crystal; symmetry; case; lab value; theory; remark; result
AlAgYCa; F-43m, no. 216; neutral Ag monovacancy, 32-atom cell; -; DFT-HSE06; -; near-Fermi-level density of states (DOS, window half-width ≈ 0.4 eV) 0.461 states/eV per atom
Sc4O; Pm-3m, no. 221; -; -; r2SCAN+D3(BJ)-ATM; -; near-Fermi-level density of states (DOS, window half-width ≈ 0.4 eV) 1.383 states/eV per atom
CoNi7Ge4; Pm; -; -; DFT-HSE06; -; near-Fermi-level density of states (DOS, window half-width ≈ 0.4 eV) 0.263 states/eV per atom
FeCo2Si; Fm-3m, no. 225; Mg at the Fe position, 1 in 8; -; DFT-r2SCAN; -; "near-Fermi-level density of states (DOS, window half-width ≈ 0.4 eV) 0.153 states/eV per atom; near-E_F spin polarization 84.85 %; total spin moment m_s of the cell 42 Bohr magnetons; highest spin moment of any atom 3.144 Bohr magnetons"
InPdTi6; Pm-3, no. 200; neutral antisite Ti on the Pd sublattice, 32-atom cell; -; r2SCAN-L; -; near-Fermi-level density of states (DOS, window half-width ≈ 0.4 eV) 1.426 states/eV per atom
La6GeP2Te3; P-1, no. 2; -; -; DFT (LDA); -; near-Fermi-level density of states (DOS, window half-width ≈ 0.4 eV) 0.347 states/eV per atom
ZnRu6Si5; C2/m, no. 12; -; -; DFT-r2SCAN; -; near-Fermi-level density of states (DOS, window half-width ≈ 0.4 eV) 0.282 states/eV per atom
V2ReMoS8; Pmm2; neutral Mo interstitial, 24-atom cell; -; TM; -; "near-Fermi-level density of states (DOS, window half-width ≈ 0.4 eV) 0.316 states/eV per atom; near-E_F spin polarization 4.68 %; total spin moment m_s of the cell 3.816 Bohr magnetons; highest spin moment of any atom 2.227 Bohr magnetons"
SrZn5; P6/mmm; Pd substituting for Zn (6-fold site), 1 in 30; -; r2SCAN+SOC; -; near-Fermi-level density of states (DOS, window half-width ≈ 0.4 eV) 0.381 states/eV per atom
triclinic CuWO4; P-1; -; ordered moment = 0.67 μB (triclinic cuproscheelite, for Cu); DFT-PBEsol; not the ground state; "near-Fermi-level density of states (DOS, window half-width ≈ 0.4 eV) 0.209 states/eV per atom; near-E_F spin polarization -23.91 %; highest spin moment of any atom 0.607 Bohr magnetons"
Au2RhY; I-4m2, no. 119; neutral antisite Rh on the Au sublattice (site 2 of 2), 32-atom cell; -; DFT-PBEsol; -; near-Fermi-level density of states (DOS, window half-width ≈ 0.4 eV) 0.590 states/eV per atom
Zn4YMg8; I4/mmm, no. 139; Cu at the Mg position (14-fold site), 1 in 32; -; DFT-HSE06; -; near-Fermi-level density of states (DOS, window half-width ≈ 0.4 eV) 0.293 states/eV per atom
nine-layer rhombohedral RuBaO3; -; -; -; DFT (LDA); -; near-Fermi-level density of states (DOS, window half-width ≈ 0.4 eV) 0.599 states/eV per atom
Y6GaAs2Se3; C2/m; neutral Ga interstitial, 36-atom cell; -; DFT-PBEsol; doubtful: it relaxed to a cell whose proportions differ from the given one's by over 8%; near-Fermi-level density of states (DOS, window half-width ≈ 0.4 eV) 0.345 states/eV per atom
Sn3Si2; Imma; neutral Si vacancy (site 1 of 2), 30-atom cell; -; r2SCAN+rVV10; doubtful: a label or description may not fit the structure that was computed; near-Fermi-level density of states (DOS, window half-width ≈ 0.4 eV) 0.209 states/eV per atom
hexagonal Sb2Te; -; P at the Sb position (site 2 of 3), 1 in 24; -; DFT-r2SCAN; -; near-Fermi-level density of states (DOS, window half-width ≈ 0.4 eV) 0.156 states/eV per atom